crystal; symmetry; functional; volume [Å3/atom]; expt.
Ni2MnGa; Fm-3m; B3LYP; 12.9; -
H4B2O4; P21/c; r²SCAN+D4; 8.6; volume 8.98 Å³/atom (273 K, diffraction)